Computed values

C15 Al<sub>2</sub>Sc by BLYP → volume 18.6 Å³ per atom
beta-MoMgO<sub>4</sub> by revPBE+D3 (remark: D3 may have made this false) → volume 13.5 Å³ per atom; vs measured: volume 13.23 Å³/atom (293 K, diffraction)
alpha-Li<sub>3</sub>N by PET-MAD (a learned potential that was trained on r²SCAN), at its own relaxed structure and not DFT's → volume 10.9 Å³ per atom; vs measured: volume 11.36 Å³/atom (diffraction)
orthorhombic Sn<sub>2</sub>SrSe<sub>4</sub> (Fdd2) by r²SCAN0 (remark: it relaxed far from the starting structure) → volume 31.2 Å³ per atom; vs measured: volume 28.99 Å³/atom (293 K, diffraction)
cubic IrSb<sub>3</sub> (Im-3) by rev-vdW-DF2 → volume 25.6 Å³ per atom; vs measured: volume 24.73 Å³/atom (diffraction)
cubic BaF<sub>2</sub> by DFT (PBE) → volume 20.3 Å³ per atom; vs measured: volume 19.86 Å³/atom (diffraction)
B1 ThC by vdW-DF2 → volume 20.5 Å³ per atom
rocksalt BaSe by HSE06+D3 → volume 34.7 Å³ per atom; vs measured: volume 35.94 Å³/atom (diffraction)
Ru2Si3 (Pbcn) by r²SCAN+D3 → volume 13.5 Å³ per atom; vs measured: volume 13.45 Å³/atom (diffraction)
spinel Co<sub>3</sub>S<sub>4</sub> by DFT (PBEsol) → volume 13.7 Å³ per atom; vs measured: volume 14.84 Å³/atom (diffraction)
orthorhombic CeTe<sub>3</sub> (Cmcm) by revTPSS → volume 30.8 Å³ per atom; vs measured: CeTe3 (Ama2): volume 31.13 Å³/atom (diffraction)
kagome-staircase V<sub>2</sub>Ni<sub>3</sub>O<sub>8</sub> by r²SCANh → volume 10.5 Å³ per atom; vs measured: volume 10.65 Å³/atom (diffraction)
cubic perovskite TiSrO<sub>3</sub> by PBE+D3 → volume 11.9 Å³ per atom; vs measured: volume 11.85 Å³/atom (diffraction)
cubic LiF (Fm-3m) by vdW-DF-cx → volume 8.3 Å³ per atom; vs measured: volume 8.17 Å³/atom (diffraction)
Cd2Re2O7 (Fd-3m) by DFT (r2SCAN) → volume 12.2 Å³ per atom; vs measured: volume 12.13 Å³/atom (diffraction)
cubic Ag (Fm-3m) by HSEsol → volume 16.9 Å³ per atom; vs measured: volume 17.05 Å³/atom (293 K, diffraction)
sulvanite NbCu<sub>3</sub>S<sub>4</sub> (P-43m) by vdW-DF-cx → volume 20.0 Å³ per atom; vs measured: volume 20.80 Å³/atom (294 K, diffraction)
A15 V3Sn (Pm-3n) by DFT (PBEsol) → volume 14.7 Å³ per atom; vs measured: volume 15.44 Å³/atom (diffraction)
Ba5Nb4O15 (P-3m1) by r²SCAN+D4 → volume 14.3 Å³ per atom; vs measured: volume 14.28 Å³/atom (298 K, diffraction)
rhombohedral B<sub>4</sub>C (R-3m) by BEEF-vdW → volume 7.4 Å³ per atom
orthorhombic Fe<sub>7</sub>C<sub>3</sub> (Pnma) by OFR2 → volume 8.9 Å³ per atom; vs measured: volume 9.31 Å³/atom (diffraction)
Cr5Ge3 (I4/mcm) by r²SCAN+rVV10 → volume 14.4 Å³ per atom
Cr23C6 (Fm-3m) by PET-OMATPES (a learned potential that was trained on r²SCAN), at its own relaxed structure and not DFT's → volume 10.0 Å³ per atom; vs measured: volume 10.41 Å³/atom (diffraction)
cubic Rh<sub>3</sub>Ce (Pm-3m) by PBE0 → volume 16.1 Å³ per atom; vs measured: volume 16.28 Å³/atom (diffraction)